Simulation summary

* La8Cu7O19 (C2/c): r2SCAN meta-GGA net magnetic moment 0.0 μB per atom
* La0.125Sc0.875VO4 (I4_1/amd), random solid solution: HSE06 hybrid DFT computed band gap with spin-orbit coupling 4.14 eV, computed gap bowing 0.70 eV
* β-Ga2O3 (C2/m), C on O's site next to Ca on Ga's site: r2SCAN meta-GGA (remark: the host may rearrange around C_O–Ca_Ga(+3); C_O–Ca_Ga(+3) may not be converged) metastable transition level above valence band (+3/+2) 1.40 eV
* Zr3Sn2Se8 (C2/m), Sn on Se's site, site 4i at 0.11 0 0.4, in the growth that favours it most: r²SCAN+rVV10 with HSE06 band edges (remark: further charges may be stable) formation energy with Fermi level at valence band top (charge +4) 1.15 eV, formation energy with Fermi level at valence band top (charge +3) 1.28 eV, formation energy with Fermi level at valence band top (charge +2) 1.69 eV, formation energy with Fermi level at valence band top (charge +1) 2.06 eV, formation energy with Fermi level at valence band top (charge 0) 2.53 eV, formation energy with Fermi level at valence band top (charge -1) 3.08 eV
* GdCuGe (P6_3/mmc), (0001) surface plane, half a layer of Gd termination above CuGe: r2SCAN meta-GGA tensile surface stress averaged over directions 0.3 N/m
* Nb2CS MAX phase, neutral point defect Vac_Nb, at the Nb-rich extreme: r2SCAN meta-GGA formation energy 1.3 eV
* C4H8BF4LiO (P2_1/c): r²SCAN+rVV10 exfoliation energy 13.3 meV/Å², exfoliation energy 15 meV/atom, layer ionisation energy 6.73 eV, layer electron affinity 0.38 eV
* cubic indium oxide, point defect Zn_In: HSE06 hybrid DFT (remark: the host may rearrange around Zn_In(+1)) transition level above valence band (+1/0) 0.60 eV, transition level below conduction band (+1/0) 2.00 eV
* YBCO (Ba2YCu3O7): r2SCAN meta-GGA nearest neighbours (Cu–O) 1.85 Å, nearest neighbours (Y–O) 2.38 Å, nearest neighbours (Ba–O) 2.73 Å
* Bi(BF4)3 (P63/m), interstitial H: r²SCAN with HSE06 band edges zero phonon line (hole capture at charge 0) 5.18 eV, relaxation energy (hole capture at charge 0) 2.15 eV, mean phonon energy (hole capture at charge 0) 59 meV, classical barrier to nonradiative capture (hole capture at charge 0) 1.06 eV, emission peak if radiative (hole capture at charge 0) 3.03 eV, emission width at 300 K (hole capture at charge 0) 0.93 eV
* SrMgGe (Pnma), (100) surface plane, Sr termination above Mg: r2SCAN meta-GGA tensile surface stress averaged over directions 0.9 N/m
* Rb3Er(PO4)2 (P-3m1), (0001) surface plane, half a layer of Rb termination above O, from the bulk band edges: r2SCAN meta-GGA (remark: 4f levels left out) ionization potential 5.1 eV
* IGZO (InGaZnO4) (P2/m), Vac_In–Hf_In pair, ordered arrangement of the alloy atoms: HSE06 hybrid DFT (remark: Hf_In–v_In can rearrange into a lower defect) binding energy (positive if they attract) (Hf_In(+1) + v_In(-2) → Hf_In–v_In(-1)) 1.17 eV, binding energy (positive if they attract) (Hf_In(+1) + v_In(-3) → Hf_In–v_In(-2)) 1.38 eV
* CaZnSbF (P4/nmm), (101) surface, ending in Ca over ZnF, from the bulk band edges: r2SCAN meta-GGA electron affinity 2.5 eV
* Li3Au (Fm-3m), (111) surface plane, Li termination above Li and Au: r2SCAN meta-GGA work function 2.7 eV
* tetragonal platinum(II) sulfide, point defect S_i, at the allowed chemical potentials that minimize its formation energy: r²SCAN with HSE06 band edges formation energy with Fermi level at valence band top (charge +2) 2.16 eV, formation energy with Fermi level at valence band top (charge +1) 2.88 eV, formation energy with Fermi level at valence band top (charge 0) 3.62 eV
* θ-alumina (C2/m), Si_Al–Hf_Al pair: HSE06 hybrid DFT binding energy (positive if they attract) (Fermi level at the valence band's top) -0.42 eV, binding energy (positive if they attract) (Fermi level at mid-gap) -0.42 eV, binding energy (positive if they attract) (Fermi level at the conduction band's bottom) 1.33 eV, binding energy (positive if they attract) (between neutral defects) 1.75 eV
* silicon-I, Ni_i–S_Si pair: r2SCAN meta-GGA (remark: S_Si–Ni_i(-1) has rearranged away from the named sites; S_Si–Ni_i(-2) has rearranged away from the named sites; at or just beyond a band edge in HSE06) transition level above valence band (-1/-2) 0.96 eV
* Li2CdSiS4 (Pmn21), Si vacancy, in the growth that favours it most: r²SCAN with HSE06 band edges (remark: further charges may be stable) formation energy with Fermi level at valence band top (charge -3) 9.99 eV, formation energy with Fermi level at valence band top (charge -4) 13.41 eV
* zinc-blende ZnSe, interstitial Sb (Sb_i) diffusion, q = +1: HSE06 hybrid DFT (remark: this method missed its lab check) migration barrier (in all three dimensions) 0.65 eV
* La2Mn3Cu9P7 (P-6): r2SCAN meta-GGA volume 15 Å³ per atom [measured: volume = 14.97 Å³/atom (173 K, diffraction)]
* BaY2NiO5 (Immm), (011) surface plane, half a layer of Ba termination above O: r²SCAN+U surface energy 1.2 J/m²
* β-barium tetraborate, neutral point defect Vac_B, 8d (0.16, 0.0, 0.72), B-rich chemical potentials: r2SCAN meta-GGA formation energy 9.4 eV
* SnNbS2 (P63/mmc), neutral Nb vacancy, Nb-rich: r2SCAN meta-GGA unrelaxed formation energy 5.37 eV, change of net moment 0.0 μB